Calculated properties

monoclinic Cu4PbGeS4Se2 (space group Cm, No. 8) by DFT (LDA) → average volume per atom 20 Å³ per atom
hexagonal TiMo2TaS8 (space group P-6m2, No. 187), +1.6% axial strain in the [1-100] direction by r²SCAN+D3(BJ) → average volume per atom 19 Å³ per atom
Na3RuF7 (space group Cm) by DFT-PBEsol → average volume per atom 14 Å³ per atom
CdHg3S2Te2 (space group R3m), -1% uniaxial strain along [1-100] by MACE-MPA-0 (machine-learned potential) → average volume per atom 32 Å³ per atom
CsBi4Te6 (space group C2/m), +1% biaxial strain in the (100) plane by DFT-HSE06 → average volume per atom 38 Å³ per atom; vs experimental value: unstrained CsBi4Te6 (C2/m): volume 36.49 Å³/atom (293 K, diffraction)
orthorhombic Mg4Pd3Cu (space group Cmmm, No. 65) by PET-MAD-S 1.6 (machine-learned potential) → average volume per atom 16 Å³ per atom
cubic GaSe (space group F-43m, No. 216) by DFT (LDA) → average volume per atom 27 Å³ per atom; vs experimental value: GaSe (P63/mmc): volume 24.13 Å³/atom (diffraction)
Nd2CuO4 (space group I4/mmm), at 6 GPa by DFT-PBEsol → average volume per atom 12 Å³ per atom; vs experimental value: Nd2CuO4 (I4/mmm) at ambient pressure: volume 13.57 Å³/atom (293 K, diffraction)
rhombohedral YNiCuZn (space group R3m, No. 160), +1% axial strain in the [11-20] direction by DFT-r2SCAN → average volume per atom 17 Å³ per atom
cubic TiRhCoGa (space group F-43m, No. 216) by DFT-HSE06 (remark: not the ground state) → average volume per atom 14 Å³ per atom
orthorhombic Nb2Co2GeSi (space group Pmc21, No. 26), under 12 GPa pressure by DFT-PBEsol → average volume per atom 13 Å³ per atom
cubic LaGa (space group Pm-3m, No. 221) by AM05 → average volume per atom 26 Å³ per atom
tetragonal CdZr2Mo (space group P4/mmm, No. 123) by DFT-PBEsol → average volume per atom 20 Å³ per atom
rhombohedral Zn2In2S5 (space group R3m, No. 160), ε_biax = -1.5% in the (11-20) plane by SevenNet-l3i5+D3(BJ) (machine-learned potential) → average volume per atom 22 Å³ per atom; vs experimental value: unstrained Zn2In2S5 (R3m): volume 22.00 Å³/atom (diffraction)
Ni5PbGe (space group P4/mmm) by HSEsol → average volume per atom 13 Å³ per atom
tetragonal Pd20AgAu3 (space group I4/mmm, No. 139), +1.6% axial strain in the [110] direction by EAM (force field) → average volume per atom 15 Å³ per atom
Bi5SbS4Te5 (space group P3m1) by r²SCAN+D3(BJ) → average volume per atom 30 Å³ per atom
A15 Cr3Ir, under 15 GPa pressure by PET-OMAD-S (machine-learned potential) → average volume per atom 12 Å³ per atom; vs experimental value: Cr3Ir (Pm-3n) at ambient pressure: volume 12.85 Å³/atom (diffraction)
monoclinic Cs2Cu2HfSe4 (space group C2, No. 5) by DFT-HSE06 → average volume per atom 31 Å³ per atom
rhombohedral MgLuPd4In2 (space group R-3m, No. 166), +1.5% axial strain in the [0001] direction by PET-MAD-S 1.6 (machine-learned potential) → average volume per atom 18 Å³ per atom
Ta3W3Mo2 (space group Immm), +2.4% uniaxial strain along [001] by DFT-PBEsol → average volume per atom 16 Å³ per atom
rhombohedral AgCu3S2 (space group R-3m, No. 166) by optB88-vdW → average volume per atom 16 Å³ per atom
VBAsO (space group P4/nmm) by SevenNet-0 (machine-learned potential) → average volume per atom 14 Å³ per atom
In8As7Sb (space group P-4m2) by GFN1-xTB (tight binding) → average volume per atom 29 Å³ per atom